Computed values

1. orthorhombic Sr4V2O21Se6 (Fdd2): AM05 unit-cell edge length a 12.106 angstrom, b lattice parameter 25.879 angstrom, cell length c 13.120 angstrom; vs expt.: a = 12.158, b = 25.161 Å (single crystal, 296 K, single-crystal X-ray diffraction, on the paper's own axes)
2. tetragonal Cs5P5Se12 (P-4): DFT (LDA) unit-cell edge length a 13.505 angstrom, cell length c 7.316 angstrom; vs expt.: a = 13.968, c = 7.546 Å (292 K, diffraction)